Computed values

PtZrP2Cl2 (space group No. 6), +1% uniaxial strain along [100]
functional: PBE+D3(BJ)
remark: doubtful: the gap is so narrow that the bands may be crossed or inverted
calculated band gap: 0.13 eV

WMoS2Se2 (space group P-6m2), +1.5% uniaxial strain along [1-100], other dimensions held
functional: PBE0
calculated band gap: 1.93 eV
measured: WMoS2Se2 (alloy, P63/mmc): optical gap = 1.74 eV (nanostructure, UV-Vis absorbance)

ZrSi2O6 (space group No. 21)
functional: PBE0
calculated band gap: 7.56 eV

CuGaS2 (space group No. 156)
functional: PBEsol
calculated band gap: 0.00 eV
measured: CuGaS2 (I-42d): band gap = 2.53 eV

CdZn4S5 (space group P3m1), -1% biaxial strain in the (0001) plane
functional: PBE
calculated band gap: 1.60 eV
measured: CdZn4S5 (alloy, F-43m): band gap = 3.25 eV (film, 190 nm, optical absorption)

BiBe2I (space group No. 156)
functional: HSE06
calculated band gap: 0.29 eV

K2AgF4 (space group I4/mmm), +0.75% biaxial strain in the (110) plane
functional: PBEsol
calculated band gap: 0.00 eV

MnCuP (space group No. 129), +2.4% uniaxial strain along [100]
functional: PBEsol
calculated band gap: 0.00 eV

PbGeCSi (space group No. 160)
functional: PBEsol
calculated band gap: 0.00 eV

brookite TiO2, -3% uniaxial strain along [001], other dimensions held
functional: HSE06
calculated band gap: 3.78 eV
measured: unstrained TiO2 (brookite, Pbca): band gap = 3.2 eV (direct)

CoCs3Br5 (space group No. 140)
functional: HSE06
calculated band gap: 4.13 eV

InS (space group No. 194)
functional: LDA
calculated band gap: 0.74 eV
measured: InS (orthorhombic, Pnnm): band gap = 1.9 eV

AlB5N5P (space group Amm2)
functional: PBE+D3
calculated band gap: 0.70 eV

WNbS2Se2 (space group No. 156), +3% biaxial strain in the (0001) plane, other dimensions held
functional: r²SCAN
calculated band gap: 0.00 eV

SnO2 (space group No. 180)
functional: LDA
calculated band gap: 2.13 eV
measured: SnO2 (phase not stated): band gap = 3.5 eV (approximate value, undoped n-type)

TiSiO4 (space group No. 65)
functional: HSEsol
calculated band gap: 2.58 eV